Computed values

PET-MAD-S 1.6 (machine-learned potential) gives Nb in Im-3m (at 2 GPa) a volume of 17.9 Å³/atom. Measurements on Nb (Im-3m) at ambient pressure find a volume of 17.98 Å³/atom (diffraction).